Li2SrTiO4 (I-42m, no. 121) / r²SCAN / ΔH_f: -2.92 eV per atom
SrZnH4 (I41/a, no. 88) / r²SCAN / ΔH_f: -0.38 eV per atom
Lu4Nb3SbO16 (C2, no. 5) / r²SCAN / ΔH_f: -3.21 eV per atom
δ′-dititanium nitride / r²SCAN / ΔH_f: -1.44 eV per atom [experiment: Ti2N (P42/mnm): formation enthalpy = -397.4 kJ/mol (handbook value quoted as experimental)]
monoclinic copper germanium sulfide / HSE / ΔH_f: -0.43 eV per atom [experiment: formation enthalpy = -213.7 kJ/mol (298 K, EMF)]
K4PdH4Te (P4/mmm, no. 123) / r²SCAN / ΔH_f: -0.61 eV per atom
NaMgN (Pnma, no. 62) / r²SCAN / ΔH_f: -0.40 eV per atom
CuGePS (Pca21, no. 29) / r²SCAN / ΔH_f: -0.29 eV per atom
TeIBr (P21/c, no. 14) / optB86b-vdW / ΔH_f: -0.04 eV per atom
Ba5Ca3Nb9O27 (Cm, no. 8) / r²SCAN / ΔH_f: -3.06 eV per atom
Cu2AuNbSe4 (P-42m, no. 111) / r²SCAN / ΔH_f: -0.54 eV per atom
Au3NbTe4 (P63/mmc, no. 194) / r²SCAN / ΔH_f: -0.06 eV per atom
CaZn5 (P6/mmm, no. 191) / r²SCAN / ΔH_f: -0.27 eV per atom [experiment: formation enthalpy = -138.1 kJ/mol (ξ)]
rutile CrO2 (P42/mnm) / r2SCAN+rVV10 / ΔH_f: -2.25 eV per atom [experiment: formation enthalpy = -598 kJ/mol (298 K)]
Pb2(CO3)(SeO3) (R3, no. 146) / r2SCAN+rVV10 / ΔH_f: -1.29 eV per atom
KSmO2 (R-3m, no. 166) / r²SCAN / ΔH_f: -2.92 eV per atom
Li2GeWO6 (R3, no. 146) / r²SCAN / ΔH_f: -2.19 eV per atom
K4AuBO3 (P-6m2, no. 187) / r2SCAN+rVV10 / ΔH_f: -1.59 eV per atom
Nb2RuB2 (P4/mbm) / r²SCAN / ΔH_f: -0.68 eV per atom
metaboric acid (P21, no. 4) / GGA-PBEsol / ΔH_f: -1.96 eV per atom [experiment: HBO2 (III, orthorhombic, Pnma): formation enthalpy = -797.5 kJ/mol (298 K)]
Mg2PbXe (R-3m, no. 166) / r²SCAN / ΔH_f: 0.17 eV per atom
holmium antimonide (Fm-3m, no. 225) / r2SCAN+rVV10 / ΔH_f: -1.37 eV per atom
AgNbMoO6 (P-421m, no. 113) / PBE0 / ΔH_f: -1.92 eV per atom
Zr3Pd4As4 (P-43m, no. 215) / r2SCAN+rVV10 / ΔH_f: -0.79 eV per atom
(NF4)(HF2) (I-4m2, no. 119) / r2SCAN+D4 / ΔH_f: -0.68 eV per atom
Hf6OsTe2 (P-62m, no. 189) / r²SCAN / ΔH_f: -0.50 eV per atom
LiSn (I41/amd) / r2SCAN+rVV10 / ΔH_f: -0.29 eV per atom [experiment: LiSn (ζ): formation enthalpy = -70.2 kJ/mol]
LiAcSb2Se (P4/nmm) / GGA-PBEsol / ΔH_f: -1.08 eV per atom
NdNi4As3 (P4/mmm, no. 123) / r²SCAN / ΔH_f: -0.60 eV per atom
BaGaH5 (R32) / GGA-PBE / ΔH_f: -0.23 eV per atom
LiLa3O2N2 (Cm, no. 8) / r²SCAN / ΔH_f: -2.21 eV per atom
CsAt (Fm-3m) / r2SCAN+rVV10 / ΔH_f: -1.57 eV per atom